Formula	Symmetry	Case	Functional	Average volume per atom [Å^3/atom]	experimental value
GaAlSbBi	No. 156	-	PBE	31.7	-
Ge₂Ga₂Se₅	No. 164	-	rev-vdW-DF2	22.2	-
Cd2SeTe	R-3m	-	SevenNet-0 (machine-learned potential)	26.4	-
zinc gallium telluride (ZnGa₂Te₄)	No. 42	-	PBE	31.3	-
selenium (Se)	No. 221	-	CHGNet 0.3.0 (machine-learned potential)	21.8	Se (P21/c): volume = 30.28 Å³/atom (diffraction)
LaAl₂GaO₆	No. 146	-	MACE-MPA-0 (machine-learned potential)	10.7	-
Nb₂Ti₃N₅	No. 71	-	PET-OMat-S (machine-learned potential)	10.2	-
InBP₂	No. 160	-1% (0001) biaxial strain	PET-MAD-S 1.6 (machine-learned potential)	17.9	-